Simulation summary

Li₇Ag₂As₃ (space group P6₃cm, #185) was studied in HSE06 hybrid DFT, where its computed bandgap energy equals 0.26 eV. MoIrB (space group P63mc) was studied in r2SCAN meta-GGA, where its mass density equals 13.52 g cm⁻³, its energy relative to competing phases equals 217 meV atom⁻¹, its cohesion energy equals 6.53 eV/atom and its density of states at the Fermi energy equals 0.26 per eV per atom. Within r2SCAN meta-GGA, MoSn₁₅Ge₃₁Si₁₆As (space group P1, #1) is found to have a mass density of 4.92 g cm⁻³, an energy relative to competing phases of 101 meV atom⁻¹ and a cohesion energy of 3.87 eV/atom. Within r2SCAN meta-GGA, the Zr₂W₃Re (001) surface (space group Pmma, #51) is found to have a surface energy per unit area of 3.31 J m⁻². Within RPBE, ScFeP (space group Pnma, #62) (compare: mixture) is found to have a volume calculated with the RPBE functional of 14.67 A^3/atom, a ΔE_f (RPBE) of -0.987 eV/atom and a largest magnetic moment on any atom in GGA-RPBE of 2.08 μ_B. Within r2SCAN meta-GGA, Mn2FeH6 (space group Fm-3m) is found to have an atomic volume of 6.8 A^3/atom. When Fe0.5Pd0.5 (alloy, Fm-3m) is measured, the saturation moment per atom is 1.586 μB. Within r2SCAN meta-GGA, FePd (space group C2/m) is found to have a net spin moment of 1.71 μB/atom. Within r2SCAN meta-GGA, the LaRu₃B₂ (101̄0) surface (space group P6/mmm, #191) is found to have a work function φ of 2.56 eV. Within HSE06 hybrid DFT, LiGdGeSiN₄ (space group I4̄, #82) is found to have an atomic volume of 11.5 A^3/atom. As measured, CrB (Cmcm) has a bulk modulus of 269 GPa (powder, X-ray diffraction under hydrostatic compression). Within r2SCAN meta-GGA, tetragonal chromium monoboride is found to have a bulk modulus B_0 of 270 GPa. Within r²SCAN+rVV10, Rb₅CoSe₄ (space group Cmc2₁, #36) is found to have a net spin moment of 0.00 μB/atom. Within GGA-PBEsol, the Pd₂RhSbTe₂ (001) surface (space group Pnma, #62) is found to have a surface energy per unit area of 0.57 J m⁻². ordered Ta₀.₅Nb₀.₅V₈N₉ (space group P6̄m2, #187) was studied in GGA-PBEsol, where its E_form equals -1.35 eV/atom. Experimentally, MgSe (phase not stated) has a cohesive energy of 3.43 eV per atom (heats of formation). Experimentally, MgSe (rock salt, Fm-3m) has a density of 4.21 g/cm³. Within r²SCAN+rVV10, MgSe (magnesium selenide) (space group Cmcm, #63) is found to have a mass density of 3.89 g cm⁻³, an energy relative to competing phases of 60 meV atom⁻¹ and a cohesion energy of 3.67 eV/atom. Within r²SCAN+rVV10, Pt₂Sb₃Te (space group P2₁, #4) is found to have a bulk modulus B_0 of 113 GPa. La₂Mo₆S₉ (space group P1̄, #2) was studied in r2SCAN meta-GGA, where its net spin moment equals 0.00 μB/atom.